First-principles data

trigonal Br9Cs3Sb2 (P-3m1), geometry from r2SCAN plus rVV10 nonlocal correlation / r2SCAN+rVV10 with independent particles and HSE06's gap, where absorption reaches 1 per μm / calculated Eg^opt 2.43 eV; vs measured: optical gap 2.31 eV (layered vacancy-ordered perovskite, powder, UV-vis reflectance)
β-AgI (P63mc), on the r2SCAN+rVV10 structure / r2SCAN+rVV10 with independent particles and HSE06's gap, where absorption reaches 1 per μm / calculated Eg^opt 2.57 eV; vs measured: band gap 2.8 eV
Cr2O3 (R-3c), on the r2SCAN+U structure / r2SCAN+U with independent particles and G0W0's gap, where absorption reaches 1 per μm (remark: by direct transitions alone, 0.06 eV above the indirect gap) / calculated Eg^opt 3.51 eV; vs measured: band gap 3.3 eV (mostly optical)
Ruddlesden–Popper O7Sr3Ti2, single point on the r2SCAN geometry / r2SCAN with independent particles and HSE06's gap, where absorption reaches 1 per μm (remark: by direct transitions alone, 0.36 eV above the indirect gap) / calculated Eg^opt 3.80 eV; vs measured: band gap 3.2 eV (layered perovskite)
orthorhombic AgK2S4V (Fddd), geometry from r2SCAN plus rVV10 nonlocal correlation / G0W0 and the Bethe-Salpeter equation, for the lowest exciton, which may be dark or indirect / calculated Eg^opt 1.75 eV
cubic OV, at the r2SCAN+U geometry / r2SCAN+U with independent particles and HSE06's gap, where absorption reaches 1 per μm (remark: by direct transitions alone, 0.63 eV above the indirect gap) / calculated Eg^opt 3.79 eV
rock-salt CsF (Fm-3m), single point on the r2SCAN geometry / r2SCAN with independent particles and G0W0's gap, where absorption reaches 1 per μm (remark: by direct transitions alone, 0.68 eV above the indirect gap) / calculated Eg^opt 9.73 eV; vs measured: band gap 10.0 eV
alpha-As2BaZn2 (Pnma), single point on the r2SCAN geometry / r2SCAN with independent particles and HSE06's gap, where absorption reaches 1 per μm / calculated Eg^opt 1.44 eV; vs measured: As2BaZn2 (tetragonal ThCr2Si2-type (beta), I4/mmm): band gap 0.23 eV (ceramic, four-probe dc conductivity)
monoclinic MoO7TeZn2 (P21), single point on the r2SCAN geometry / G0W0 and the Bethe-Salpeter equation, for the lowest exciton, which may be dark or indirect / calculated Eg^opt 4.54 eV
orthorhombic GeP4Rb4Se12 (Pca21), geometry from r2SCAN plus rVV10 nonlocal correlation / r2SCAN+rVV10 with independent particles and HSE06's gap, where absorption reaches 1 per μm / calculated Eg^opt 2.32 eV; vs measured: GeP4Rb4Se12 (orthorhombic): band gap 2.0 eV
CsSmCdSe3 (Cmcm), on the r2SCAN+rVV10 structure / G0W0 and the Wannier-Mott model, for the lowest exciton, which may be dark or indirect (remark: with the binding by the Wannier–Mott model; 4f levels left out) / calculated Eg^opt 3.52 eV; vs measured: band gap 2.45 eV (single crystal, (001) face)
orthorhombic BaHgS2 (Pmc21), geometry from r2SCAN plus rVV10 nonlocal correlation / r2SCAN+rVV10 with independent particles and HSE06's gap, where absorption reaches 1 per μm (remark: by direct transitions alone, 0.08 eV above the indirect gap) / calculated Eg^opt 2.05 eV
NaCl-type CaTe, geometry from r2SCAN plus rVV10 nonlocal correlation / G0W0 and the Bethe-Salpeter equation, for the lowest exciton, which may be dark or indirect (remark: estimated for the indirect exciton, with the direct one at 4.18 eV) / calculated Eg^opt 3.00 eV; vs measured: optical gap 4.1 eV
orthorhombic BiO9SmW2 (Pnma), single point on the r2SCAN geometry / r2SCAN with independent particles and HSE06's gap, where absorption reaches 1 per μm (remark: by direct transitions alone, 0.12 eV above the indirect gap; 4f levels left out) / calculated Eg^opt 4.52 eV
monazite-type CrO4Pb, single point on the r2SCAN geometry / r2SCAN with independent particles and HSE06's gap, where absorption reaches 1 per μm (remark: by direct transitions alone, 0.09 eV above the indirect gap) / calculated Eg^opt 2.94 eV; vs measured: optical gap 2.3 eV (at room temperature, by optical absorption, on a natural crystal)
monoclinic Na2O12Se4Zn3 (C2/c), single point on the r2SCAN geometry / G0W0 and the Bethe-Salpeter equation, for the lowest exciton, which may be dark or indirect / calculated Eg^opt 5.15 eV